## LiPt2Zn [No. 123]
PBE results
ρ_calc: 13.99 g/cm3
mean nearest-neighbour distance: 2.600 Å
cell length a: 3.035 Å
lattice constant c: 5.960 Å
mean bond length between the Li site and its 12 nearest neighbours: 2.728 Å

## GaInSSe, free-standing 2D crystal, +1% biaxial strain in its plane
PBE0@PBE results
remark: doubtful
electron affinity χ: 3.8 eV

## AuCl6Cs2Sb [No. 123], at 3 GPa
PBEsol results
cell length a: 5.130 Å
lattice constant c: 10.49 Å
ρ_calc: 4.796 g/cm3
mean nearest-neighbour distance: 2.748 Å
shortest Cl–X distance (X in the first shell): 2.565 Å
maximum distance from Cl to its first-shell neighbors: 2.666 Å

## NaTl-type lithium aluminide, +1% uniaxial strain along [001]
PET-OMAD-S (machine-learned potential) results
lowest optical-branch frequency at the BZ center (negative for an imaginary mode): 264.4 1/cm

## natrite (sodium carbonate), +1.5% biaxial strain in the (001) plane
r2SCAN results
effective mass of electrons: 0.61 m₀

## Hf2CN [P4/mmm], +2% biaxial strain in the (100) plane
PBE results
V/N: 12 Å^3/atom

## disilicon dinitride oxide [No. 36]
MACE-MPA-0 (machine-learned potential) results
formation energy: -1.7 eV atom⁻¹
measured: formation enthalpy -888 kJ/mol, or -1.84 eV/atom (powder, 298.15 K, Knudsen-cell mass spectrometry)

## GeO8Si3 [No. 5], -1.5% uniaxial strain along [010], other dimensions held
PBEsol results
hole effective mass (harmonic mean over directions): 2.362 m₀
E_strained − E_unstrained: 0.745 meV per atom
uniaxial stress (+ tensile, − compressive): -0.683 GPa

## MoSe4W [No. 59], +1% uniaxial strain along [010]
MACE-MPA-0+D3(BJ) (machine-learned potential) results
lowest optical-branch frequency at the BZ center (negative for an imaginary mode): 20.28 1/cm

## B4N3Sb [No. 44]
PBE+D3(BJ) results
formation energy: 0.1 eV atom⁻¹

## AgAl [No. 166]
EAM (force field) results
remark: doubtful: it relaxed to a cell whose proportions differ from the given one's by over 8%
V/N: 17 Å^3/atom

## BiSbSe3 [No. 160], at 4 GPa
vdW-DF-cx results
DOS within ~0.2 eV of E_F: 0.223 states/eV per atom

## As4Li7Mn [No. 111]
PBE results
V/N: 19 Å^3/atom

## BiClHf, free-standing 2D crystal, +1% biaxial strain in its plane
PW91 results
DOS within ~0.2 eV of E_F: 0.597 states/eV per atom
E_strained − E_unstrained: 1.521 meV per atom
average in-plane stress σ_2D (+ tensile, − compressive): 0.984 N/m

## Mo2SSeTe2 [P3m1]
LDA results
calculated electronic band gap: 0.2 eV

## Al3Cd2O8Sc [No. 166], on the lattice of Zn2ScAl3O8
PBEsol results
mean nearest-neighbour distance: 1.916 Å
mean bond length between the Cd site and its 4 nearest neighbours: 2.060 Å

## Al3Ga3Zr2 [No. 119], +1.6% biaxial strain in the (001) plane, other dimensions held
PBEsol results
mean nearest-neighbour distance: 2.843 Å
shortest Al–X distance (X in the first shell): 2.852 Å
maximum distance from Al to its first-shell neighbors: 3.040 Å

## MoPtSi3W [No. 38]
r2SCAN results
V/N: 14 Å^3/atom

## Cr2F2O4Se [No. 15]
PBE+U results
cell length a: 14.54 Å
cell length b: 4.689 Å
lattice constant c: 8.554 Å
lattice parameter β (conventional cell): 122.6 degrees

## Ti3Al [P63/mmc], -2.25% biaxial strain in the (0001) plane
EAM (force field) results
lowest optical-branch frequency at the BZ center (negative for an imaginary mode): 129.0 1/cm

## palladium disulfide [No. 164]
LDA (VWN) results
DOS within ~0.2 eV of E_F: 0.340 states/eV per atom
average Fermi velocity: 4.329 10⁵ m/s

## CoAl [P3m1]
PBE results
magnetic moment: 0.6 μB per atom

## Hf2Rh3Zn3 [No. 99], +1% biaxial strain in the (001) plane
PBE results
cell length a: 4.017 Å
lattice constant c: 7.973 Å
ρ_calc: 11.13 g/cm3
mean nearest-neighbour distance: 2.744 Å
shortest Rh–X distance (X in the first shell): 2.674 Å
maximum distance from Rh to its first-shell neighbors: 2.842 Å

## AsSb3Se3Te3 [No. 160]
PBE+D3(BJ) results
V/N: 28 Å^3/atom